Computed values

Within MS1, HfNb$_2$Mo$_3$ (Amm2, orthorhombic) is found to have a calculated band gap of 0.0 eV.

Within HSE12s, Y$_3$AgZn$_2$ (P-3m1, trigonal) is found to have a calculated band gap of 0.0 eV.

Within HSE06, In$_3$GaP$_3$Sb (R3m, rhombohedral) (under uniaxial strain of -3% in the [1-100] direction) is found to have a calculated band gap of 0.6 eV.

Within HSE06, YBi$_3$O$_4$Se$_2$ (Amm2, orthorhombic) (-1% biaxial strain parallel to (001)) is found to have a calculated band gap of 2.2 eV.

Ca$_2$ZnNi$_2$ (C2/m, monoclinic) was studied in PBEsol+DMFT, where its calculated band gap equals 0.0 eV.

Within revPBE0, RuAsP (Pmn2$_1$, orthorhombic) (under biaxial strain of +3% in the (001) plane, other dimensions fixed) is found to have a calculated band gap of 1.6 eV. In the lab, unstrained RuAsP (phase not stated) shows an optical gap of 0.8 eV (298 K, approximate, sintered powder, diffuse reflectance).

dibarium diphosphate (C2/m, monoclinic) was studied in HSE06, where its calculated band gap equals 6.5 eV.

Within revTPSS, MgFeO4 (Pnc2) (on the lattice of MgRuO4) is found to have a calculated band gap of 0.0 eV.

RbYS$_2$ (P-3m1, trigonal) was studied in MS2, where its calculated band gap equals 2.9 eV. In the lab, RbYS2 (R-3m) shows a band gap of 4.04 eV (doped, band edge in photoluminescence excitation).

nickel(II) perrhenate (P-3m1, trigonal) (+3% biaxial strain parallel to (0001)) was studied in HSE06, where its calculated band gap equals 5.0 eV.

In2AlP2As (P3m1) (+1% biaxial strain in the (0001) plane, other dimensions held) was studied in HSE06, where its calculated band gap equals 1.7 eV.

AgTlGeSe$_4$ (I-4, tetragonal) was studied in vdW-DF-cx, where its calculated band gap equals 0.3 eV.

Within PBEsol, LiSiNO (Pmmn, orthorhombic) is found to have a calculated band gap of 4.0 eV.

Within evGW@r2SCAN, Sc2SiGeSe6 (R3) is found to have a calculated band gap of 2.8 eV.

Within LDA, K$_2$Ag$_2$TiSe$_4$ (C222, orthorhombic) is found to have a calculated band gap of 1.3 eV.

Within HSEsol+SOC, Al$_4$AsSb$_3$ (R3m, rhombohedral) (constrained to the Ga$_4$AsSb$_3$ lattice) is found to have a calculated band gap of 0.9 eV.

2H-niobium(IV) selenide (+1.5% biaxial strain parallel to (0001)) was studied in HSE06+D3(BJ), where its calculated band gap equals 0.0 eV. Measurements on unstrained NbSe2 (2H, P63/mmc) find a band gap of 0 eV (a metal, no gap).

Pb2Ge2STe3 (R3m) was studied in HSE06, where its calculated band gap equals 1.0 eV.

ZrZnCoAl (F-43m, cubic) was studied in PBEsol+DMFT, where its calculated band gap equals 0.0 eV.

Hf2Mo2C3 (I4/mmm) was studied in HSE06, where its calculated band gap equals 0.0 eV.

Within PBEsol, GaAlB$_2$P$_4$ (Pm, monoclinic) is found to have a calculated band gap of 0.3 eV.

Fr$_2$Mn$_2$BrCl$_5$ (Amm2, orthorhombic) was studied in PBEsol (remark: not the ground state), where its calculated band gap equals 1.0 eV.

Ag$_2$CuSn (P2/m, monoclinic) (constrained to the Ag$_2$CuAl lattice) was studied in HSE06, where its calculated band gap equals 0.0 eV.

ZnHfN$_2$ (P3m1, trigonal) was studied in HSE06, where its calculated band gap equals 3.0 eV.